Calculated properties

Compound	Symmetry	Case	experiment	Functional	Remark	Result
Cs$_{5}$CuSb$_{2}$	R$\bar{3}$m	(11$\bar{2}$0) slab, film thickness 9.5 Å	-	HSEsol	-	theoretical smallest valence-to-conduction band gap at the same k-point 0.613 eV
KAuCl2	C2/m, No. 12	(100) face, 8.1-Å-thick slab	-	GAM	-	specific surface energy 0.08 J/m2
Ti$_{2}$WMoC$_{4}$	C2/m	(010) slab, film thickness 7.6 Å	-	GGA-PBEsol	-	N(E) within ~0.2 eV of E$_{F}$ 0.537 states/eV per atom
Pd$_{2}$AuZn	Fm$\bar{3}$m	(110) slab, film thickness 11.0 Å	-	HSE03	doubtful: it includes the strain energy of another functional's geometry	specific surface energy 1.13 J/m2
AgAl	P4/mmm	(100) slab, film thickness 10.0 Å	-	HSE06 hybrid DFT	-	WF 4.18 eV
TaW$_{6}$Mo	P4/mmm	hafnium on the tantalum site, 1 of 4 replaced	-	r²SCAN+SOC	-	energy of substitution 0.46 eV
Pt$_{5}$PdCu$_{6}$	P2/m	(001) slab, film thickness 6.5 Å	-	vdW-DF2	-	WF 5.64 eV
NbPt$_{3}$	Pmmn	-	a = 4.564, b = 5.534 Å (cell quoted from ICSD 645212, on the paper's own axes)	r2SCAN meta-GGA	-	length of lattice vector a 4.593 Å; cell parameter along the b axis 5.566 Å; lattice parameter c 4.894 Å
Pd$_{3}$Se$_{4}$	I4$_{1}$/amd	chlorine on the selenium site, 1 of 16 replaced	-	r2SCAN meta-GGA	-	energy of substitution -0.07 eV
rhombohedral antimony telluride	R$\bar{3}$m	-	-	rev-vdW-DF2	-	theoretical gap between the highest occupied and lowest unoccupied levels 0.070 eV
In$_{2}$Pd$_{4}$SnSbBi$_{2}$	Cm	-	-	HSE06 hybrid DFT	-	formation energy from the elements -0.47 eV atom⁻¹
CsVCl6	C2/m	(010) surface, 6.9 Å film	-	HSE06 hybrid DFT	-	specific surface energy 0.02 J/m2
La$_{4}$Y$_{2}$PSb$_{5}$	P$\bar{1}$	-	-	GGA-PBEsol	-	formation energy from the elements -1.26 eV atom⁻¹
FeCo$_{5}$Pt$_{6}$	P4/mmm	-	-	r2SCAN meta-GGA	doubtful: it includes the strain energy of another functional's geometry	formation energy from the elements -0.18 eV atom⁻¹
Zn6S5Se	C2	neutral Se-on-S antisite (site 1 of 3), 36-atom cell, from the pure elements	-	SevenNet-0+D3(BJ) (machine-learned potential)	-	formation energy 0.43 eV
CsAlTe2	C2/c	-	-	DFT-LDA	-	reciprocal of the direction-averaged inverse hole effective mass 0.972 m_0
Li$_{2}$MgNi$_{3}$H$_{9}$	P$\bar{3}$m1	-	-	SevenNet-0 (machine-learned potential)	-	volume per atom 7.3 Å^3/atom
Y$_{7}$ScO$_{12}$	Pm	-	-	DFT-LDA	doubtful	reciprocal of the direction-averaged inverse hole effective mass 1.410 m_0
MgCdHf$_{2}$Pt$_{3}$	Pm	-	-	GGA-PBEsol	doubtful: it relaxed to a cell whose proportions differ from the given one's by over 8%	volume per atom 18.5 Å^3/atom
pyrite-type palladium pernitride	-	indium on the palladium site, 1 of 8 replaced	-	HSE06 hybrid DFT	-	theoretical gap between the highest occupied and lowest unoccupied levels 0.000 eV
MgFeCr$_{3}$AlO$_{8}$	R3m	-	-	r2SCAN meta-GGA	not the ground state; doubtful: the run may have ended in a false, metastable or unconverged electronic or spin state	N(E) within ~0.4 eV of E$_{F}$ 0.196 states/eV per atom; spin polarisation of the electronic states near the Fermi level -99.98 %
KAgInCl$_{6}$	C2	(100) slab, film thickness 13.8 Å	-	HSE06 hybrid DFT	doubtful: the gap is so narrow that the bands may be crossed or inverted	theoretical band gap E$_{g}$ 0.04 eV
ZrPd7As2	I4/mmm	-	-	PET-OMat-S (machine-learned potential)	-	bulk modulus K 138 GPa
TlCu2InCl6	R-3	neutral Cl-on-In antisite, 40-atom cell	-	DFT-LDA	doubtful: the moment doesn't fit the electron count, so bands are partly filled on this k-mesh	cell spin magnetic moment 0.660 μ_B; largest local magnetic moment (spin contribution) 0.060 μ_B